* fcc Li, (001) face, 12.9 Å film: DFT-PBEsol density of states within about 0.2 eV of the Fermi energy 0.509 states/eV per atom
* ZnCdSn2As2P2 (P1): DFT (r2SCAN) average nearest-neighbor distance around Cd (CN = 4) 2.597 Å
* Ga2AlP3 (Imm2), (100) surface, 5.8 Å film: HSE06@PBE E_vac − E_CBM 4.88 eV
* cubic Li2O (Fm-3m), (111) face, 8.0 Å film: HSE06@PBE theoretical band gap Eg 4.30 eV; vs experiment: bulk Li2O (Fm-3m): optical gap 6.6 eV (optical absorption)
* NaCl-type HfC, (001) face, 11.6 Å film: WC density of states within about 0.2 eV of the Fermi energy 0.148 states/eV per atom
* monoclinic Zn4HgMgO6 (Cm): DFT-PBEsol enthalpy of formation -1.45 eV per atom
* hexagonal HfN (P6_3/mmc), (10-10) face, 8.2 Å film: DFT-PBE surface energy σ 2.07 J/m^2
* rhombohedral Zn2Mg3O5 (R-3m), Ga_Mg (site 1 of 2), 1 in 12: DFT-PBE a-axis lattice constant 3.043 Å, lattice constant c 37.37 Å, mean dopant-site bond length (CN = 6) 2.092 Å, per-atom volume change ΔV/V0 1.577 %
* monoclinic ZnGeN2 (P2_1/c), (010) face, 6.4 Å film: RPBE E_vac − E_VBM 5.60 eV
* tetragonal Mo2Ti2CN (I-4m2), (100) face, 8.5 Å film: DFT (r2SCAN) surface energy σ 2.01 J/m^2
* tetragonal Ni3Pd2 (I4/mmm), (110) face, 3.8 Å film: DFT-PBE density of states within about 0.2 eV of the Fermi energy 1.698 states/eV per atom, spin polarization near the Fermi level -69.67 %, maximum local spin moment 0.828 μB
* orthorhombic Sn2AuSb2 (Aea2): DFT-PBEsol enthalpy of formation -0.02 eV per atom
* Cd8Te6SeS (F-43m): LAK theoretical band gap Eg 1.01 eV
* PX-phase TiPbO3: DFT (r2SCAN) theoretical largest eigenvalue gap in the neighborhood of the Fermi level 2.753 eV, theoretical HOMO-LUMO energy gap ΔEHL 2.753 eV
* Ca3Au3PSb2 (P-6), S substituting for Sb (next to 6 Au and 3 Ca), 25% S: DFT-PBEsol density of states within about 0.4 eV of the Fermi energy 0.186 states/eV per atom
* rhombohedral Au4Th3 (R-3), Va_Au[0] (site 3 of 3), 28-atom cell, Au-rich: DFT-PBEsol defect formation energy 2.09 eV
* trigonal Zn2MgO3 (P3m1), Va_O[0] (site 4 of 6), 36-atom cell: DFT-PBEsol theoretical largest eigenvalue gap in the neighborhood of the Fermi level 1.462 eV, theoretical HOMO-LUMO energy gap ΔEHL 1.462 eV; vs experiment: Zn2MgO3 (alloy, P63mc): band gap 3.99 eV (film, optical transmission)
* tellurobismuthite (Bi2Te3), 2D sheet, 1 layer: hybrid DFT (HSE06) theoretical band gap Eg 1.44 eV; vs experiment: Bi2Te3 (R-3m): band gap 0.1 eV (film, 2 layers, Scanning tunnelling spectroscopy)
* rhombohedral BiSbSe2Te (R3m), 2D sheet, 2 layers: PBEsol+D3(BJ) theoretical band gap Eg 0.52 eV; vs experiment: bulk BiSbSe2Te (phase not stated): band gap 0.3 eV (single crystal, approximate, bulk gap of topological insulator)
* CoNiSe4 (P2/m), (110) surface, 8.7 Å film: PET-OMat-S (machine-learned potential) surface energy σ 0.32 J/m^2
* tetragonal SnSiO4 (P-42_1m), Bi_Sn, 1 in 4: DFT-PBEsol energy of substitution 3.32 eV
* cubic In3Mg (Pm-3m), (111) face, 10.7 Å film: DFT-PBE surface energy σ 0.32 J/m^2
* hexagonal Al2CO (P-6m2), Ti_Al (next to 3 C and 2 O), 1 in 16: DFT-PBE net spin magnetization integrated over the cell 0.924 μB, maximum local spin moment 0.607 μB
* MgAl4 (P-1), Pb substituting for Mg, 1 in 7: PBE+D3(BJ) (remark: doubtful: it includes the strain energy of another functional's geometry) energy of substitution 1.00 eV
* rhombohedral Mn4SSe7 (R3), Va_Mn[0] (next to 6 Se), 24-atom cell: RPBE density of states within about 0.4 eV of the Fermi energy 0.709 states/eV per atom, spin polarization near the Fermi level -54.73 %, net spin magnetization integrated over the cell 10.12 μB, maximum local spin moment 1.774 μB
* rhombohedral GaInSeTe (R3m), 2D sheet, 1 layer: PET-OMat-S (machine-learned potential) (remark: doubtful: it includes the strain energy of another functional's geometry) enthalpy of formation -0.43 eV per atom
* rhombohedral BiSnSbTe4 (R3m), 2D sheet, 2 layers: rev-vdW-DF2 (remark: doubtful) E_vac − E_CBM 4.50 eV
* monoclinic ZnMgCl4 (C2/m), 2D sheet, 1 layer: PBE+D3(BJ) cleavage energy Ecl 0.20 J/m^2
* Pt2Se3Te (P3m1), sheet, 1 layer: PBE+D3(BJ) (remark: doubtful) E_vac − E_CBM 4.92 eV
* tetragonal PdHf2 (I4/mmm), (110) face, 6.9 Å film: MACE-MPA-0 (machine-learned potential) surface energy σ 1.70 J/m^2
* HfZrTiN3 (P3m1): DFT (LDA) a-axis lattice constant 3.117 Å, lattice constant c 15.17 Å
* Cu2Sb-type AlMnGe, (100) face, 3.8 Å film: DFT (LDA) (remark: doubtful: it includes the strain energy of another functional's geometry) surface energy σ 1.73 J/m^2